First-principles data

Task: estimate the DFT-LDA result for Rb2LiAsF6 (space group Fm-3m) (remark: doubtful: it includes the strain energy of another functional's geometry).
Answer: ΔE_f -2.74 eV per atom

Task: estimate the SevenNet-0 (machine-learned potential) result for Cd1 Sc3 Zn2 (space group P4/mmm, tetragonal).
Answer: ΔE_f -0.36 eV per atom

Q: What does HSE06+D3(BJ) give for Sn1 Te4 Ti1 (space group P3m1, trigonal)?
A: The ΔE_f is -0.44 eV per atom.

Task: estimate the r²SCAN result for C2 Ta1 Ti1 (space group R3m, rhombohedral).
Answer: ΔE_f -0.70 eV per atom

Task: estimate the OFR2 result for Nb3 Pd1 (space group Pm3̄n, cubic).
Answer: ΔE_f -0.16 eV per atom

Task: estimate the MACE-MPA-0 (machine-learned potential) result for Mo4 N2 P1 Sn1 (space group P6̄m2, hexagonal) (remark: doubtful: it relaxed to a cell whose proportions differ from the given one's by over 8%).
Answer: ΔE_f -0.16 eV per atom

Task: estimate the GGA-PBEsol result for ordered Sc₀.₈In₀.₂N (space group Immm, orthorhombic).
Answer: ΔE_f -1.59 eV per atom

Q: What does SevenNet-0 (machine-learned potential) give for Mg1 Pt2 Sc1 Y1 (space group I4̄m2, tetragonal)?
A: The ΔE_f is -1.00 eV per atom.

Task: estimate the PET-OMAD-S (machine-learned potential) result for Pd1 Rh5 (space group P4/mmm, tetragonal).
Answer: ΔE_f 0.03 eV per atom

Task: estimate the r2SCAN+SOC result for K2Li4BiSb (space group Pmm2).
Answer: ΔE_f -0.64 eV per atom

Task: estimate the WC result for ordered Sc₀.₅In₀.₂₅Al₀.₂₅N (space group Cmmm, orthorhombic) (remark: doubtful: it includes the strain energy of another functional's geometry).
Answer: ΔE_f -1.45 eV per atom

Q: What does DFT-LDA give for Cl2 I2 Rb1 S1 Ta1 (space group C2, monoclinic)?
A: The ΔE_f is -1.39 eV per atom.

Task: estimate the PET-OMAD-S (machine-learned potential) result for N2 S1 Ti2 (space group P3̄m1, trigonal).
Answer: ΔE_f -1.53 eV per atom

Q: What does DFT-LDA give for C2 In2 Mo1 Zr3 (space group P3m1, trigonal) (remark: doubtful: it includes the strain energy of another functional's geometry)?
A: The ΔE_f is -0.61 eV per atom.

Q: What does GGA-PBEsol give for Lu2 O7 Sn2 (space group C2/m, monoclinic)?
A: The ΔE_f is -2.47 eV per atom.

Task: estimate the SevenNet-0 (machine-learned potential) result for Y1 Zn2 (space group P6̄2m, hexagonal).
Answer: ΔE_f -0.37 eV per atom
Measurements on Y1 Zn2 (Imma) find a formation enthalpy of -143.8 kJ/mol, or -0.4968 eV/atom (powder, 298 K, zinc vapour pressure by dew point).

Task: estimate the r²SCAN result for Li1 O4 Rb1 Zn3 (space group Cm, monoclinic).
Answer: ΔE_f -1.67 eV per atom

Q: What does r2SCAN+D3(BJ)-ATM give for Ca2InSbO6 (space group C2/m) (remark: doubtful: it includes the strain energy of another functional's geometry)?
A: The ΔE_f is -2.45 eV per atom.

Task: estimate the MACE-MPA-0 (machine-learned potential) result for Pd2 Pt1 Sc3 (space group P4/mmm, tetragonal).
Answer: ΔE_f -1.02 eV per atom

Task: estimate the optB88-vdW result for NaLuPo2 (space group R-3m).
Answer: ΔE_f -1.05 eV per atom

Q: What does GGA-PBEsol give for Ag1 Cu6 Ir1 (space group P4/mmm, tetragonal)?
A: The ΔE_f is 0.10 eV per atom.

Task: estimate the SCAN+rVV10 result for AlSi3C3N (space group Pm).
Answer: ΔE_f -0.63 eV per atom

Task: estimate the HSE result for C2 Zr3 (space group P3̄m1, trigonal).
Answer: ΔE_f -0.87 eV per atom

Q: What does r²SCAN give for Ag1 In1 Pt1 Sc1 (space group F4̄3m, cubic)?
A: The ΔE_f is -0.72 eV per atom.